At the DFT-r2SCAN level, Al₃Mo₂Sr₃ in Pm shows a formation energy of -0.2 eV/atom.
According to DFT-r2SCAN, FeSb₂Ti₅ in I4/mcm has a ρ_calc of 6.43 g/cm3, a cohesive energy per atom of 4.59 eV/atom and an electronic density of states at the Fermi level N(E_F) of 0.923 per eV per atom.
According to r²SCAN+U, cubic barium manganite has a total magnetic moment per atom of 0.0 μ_B/atom.
According to DFT-r2SCAN, CrGa4Ge in C2 has a calculated bandgap of 0.0 eV.
According to DFT-r2SCAN, zirconium disilicide in Cmcm has a volume of 17 Å³/atom. Measurements on ZrSi2 (Cmcm) find a volume of 16.71 Å³/atom (diffraction).
According to DFT-PBEsol, CoFe₃Ge₄La₂ in C222 has a ρ_calc of 7.94 g/cm3, a decomposition energy ΔE_d (compound minus competing phases) of 1 meV/atom and an electronic density of states at the Fermi level N(E_F) of 0.56 per eV per atom.
At the DFT-r2SCAN level, CoN₆Ta₂Zr₂ in Pmmn shows a formation energy of -1.3 eV/atom.
At the r²SCAN+rVV10 level, molybdenum monosulfide in C2/m shows a formation energy of -0.7 eV/atom.
At the DFT-r2SCAN level, Cu₅Zr₃ in P2₁ (remark: the magnetic order is undecided) shows a total magnetic moment per atom of 0.0 μ_B/atom.
At the DFT-PBEsol level, Fe₅Ni₅Si₆ in Amm2 shows a formation energy of -0.5 eV/atom.
According to DFT-r2SCAN, molybdenum trisulfide in P1̄ has a volume of 22 Å³/atom.
According to DFT-r2SCAN, As₆Co₄Fe₂K₃ in C2/m has a total magnetic moment per atom of 0.0 μ_B/atom.
At the DFT-r2SCAN level, FO₂Sb in C2/c shows a shear modulus of 71 GPa and an E-modulus of 159 GPa.
According to DFT-r2SCAN, K2HfO3 in Pnma has a ρ_calc of 4.79 g/cm3 and a cohesive energy per atom of 5.49 eV/atom.
At the DFT-r2SCAN level, Co₂Ge₂Mn in P3̄m1 shows a shear modulus of 57 GPa and an E-modulus of 149 GPa.
At the DFT-r2SCAN level, CrSbTi₅V in Pmm2 shows a volume of 17 Å³/atom.